{"formula": "rutile NbO2", "sg": "P42/mnm", "xc": "MACE-MPA-0 (machine-learned potential)", "formation energy [eV/atom]": -2.59, "measured": "formation enthalpy = -797 kJ/mol (rutile type)"}
{"formula": "SrMgF4 (strontium magnesium tetrafluoride)", "sg": "Cmcm", "xc": "HSE", "formation energy [eV/atom]": -3.85}
{"formula": "Cs4CdAs2", "sg": "R-3m", "xc": "HISS", "calculated band gap [eV]": 1.29}
{"formula": "CsPbI3", "sg": "Cmcm", "xc": "PET-MAD-S 1.6 (machine-learned potential)", "bulk modulus [GPa]": 15, "measured": "CsPbI3 (orthorhombic Pnma): bulk modulus = 27.7 GPa (298 K, synchrotron XRD)"}
{"formula": "rock-salt nickelous oxide", "case": "-0.8% biaxial strain in the (001) plane", "xc": "HSEsol", "remark": "not the ground state", "calculated band gap [eV]": 2.71, "measured": "unstrained NiO (Fm-3m): band gap = 3.86 eV (powder, diffuse reflectance)"}
{"formula": "α-Ta2C", "sg": "P-3m1", "xc": "AM05", "remark": "doubtful", "mean Fermi velocity [10⁵ m/s]": 4.104}
{"formula": "YPd5Al4", "sg": "P4/mmm", "case": "+0.75% uniaxial strain along [100]", "xc": "GGA-PBEsol", "volume [Å³/atom]": 15.3}
{"formula": "NbRh2Al", "sg": "Fm-3m", "xc": "BLYP", "density of states within about 0.2 eV of the Fermi level [states/eV per atom]": 1.359, "mean Fermi velocity [10⁵ m/s]": 2.004}
{"formula": "WCo3Si5", "sg": "I-4m2", "xc": "GFN1-xTB (tight binding)", "remark": "without LO-TO splitting", "highest zone-center phonon frequency [cm-1]": 397}
{"formula": "La2CoCuO6", "sg": "R-3", "xc": "PET-OMat-S (machine-learned potential)", "shear modulus (Hill average) [GPa]": 57.60, "Young's modulus (Hill average) [GPa]": 152.4, "elastic constant C11 [GPa]": 222.4, "elastic constant C12 [GPa]": 116.2, "elastic constant C13 [GPa]": 93.14, "elastic constant C33 [GPa]": 245.0}
{"formula": "Fe3PdPtNi7", "sg": "Pmmm", "xc": "GGA-PBEsol", "calculated band gap [eV]": 0.00}
{"formula": "Pb4Hf3RuO12", "sg": "P4/mmm", "xc": "GGA-PBEsol", "formation energy [eV/atom]": -2.22}
{"formula": "Pb3CdSnTe5", "sg": "R3m", "case": "+1.6% biaxial strain in the (0001) plane", "xc": "GGA-PBEsol", "hole mass (harmonic mean over directions) [m_e]": 0.169, "energy relative to the unstrained cell [meV/atom]": 3.017, "mean in-plane stress, positive in tension [GPa]": 0.965}
{"formula": "BaSrSn2H12", "sg": "R-3m", "xc": "GGA-PBEsol", "hole mass (harmonic mean over directions) [m_e]": 0.943}
{"formula": "C2HCl5", "sg": "Pnma", "case": "at 1 GPa", "xc": "HSE06+D3", "volume [Å³/atom]": 20.3}
{"formula": "Co5Ni3Fe2", "sg": "Amm2", "xc": "GGA-PBEsol", "density [g/cm³]": 9.190, "mean distance to the nearest neighbour [Å]": 2.450, "lattice constant a [Å]": 3.997, "lattice constant b [Å]": 2.460, "lattice constant c [Å]": 21.40, "mean distance from the Fe site to its 12 nearest neighbours [Å]": 2.462}
{"formula": "TaAsTe", "sg": "P4/nmm", "xc": "MACE-MPA-0 (machine-learned potential)", "elastic constant C44 [GPa]": 3.15, "Poisson's ratio (Hill average)": 0.324}
{"formula": "Ac2SeTeCl2", "sg": "P-3m1", "xc": "GGA-PBEsol", "volume [Å³/atom]": 28.2}
{"formula": "Y2AuMg", "sg": "Fm-3m", "xc": "GGA-PBEsol", "remark": "without LO-TO splitting", "highest zone-center phonon frequency [cm-1]": 239}
{"formula": "Ir7Co", "sg": "Fm-3m", "xc": "HSE", "bulk modulus [GPa]": 351}
{"formula": "Cu5Ge", "sg": "R32", "case": "+1.5% uniaxial strain along [11-20]", "xc": "r²SCAN", "lattice constant a [Å]": 4.446, "lattice constant c [Å]": 12.54, "density [g/cm³]": 8.958, "mean distance to the nearest neighbour [Å]": 2.550, "shortest distance from Cu to its first shell of neighbours [Å]": 2.546, "longest distance from Cu to its first shell of neighbours [Å]": 2.602}
{"formula": "Ca2YO3", "sg": "P-3m1", "xc": "r2SCAN+D3(BJ)-ATM", "formation energy [eV/atom]": -3.21}
{"formula": "GeSb2Te4 (GST-124)", "sg": "R3m", "case": "+1.5% shear strain between [1-100] and [0001]", "xc": "rev-vdW-DF2", "energy relative to the unstrained cell [meV/atom]": 0.292, "shear stress [GPa]": 0.204}
{"formula": "ordered Mg0.625Zn0.375", "sg": "Cmmm", "xc": "LDA", "density of states within about 0.2 eV of the Fermi level [states/eV per atom]": 0.337}